| Formula | Space group | Method | Volume [Å³ per atom] | experiment |
|---|---|---|---|---|
| C6H4Ag2N8 | Pna21 | r2SCAN+rVV10 | 11 | volume 11.56 Å³/atom (298 K, diffraction) |